Computed values

compound; space group; functional; calculated band gap Eg [eV]; experiment
La3Cu3Sb4; I-43d, cubic; HSE06; 0.5; -
BiTaO4; I4_1/amd, tetragonal; EV93; 3.3; BiTaO4 (P-1): band gap 2.77 eV (powder, UV-visible diffuse reflectance)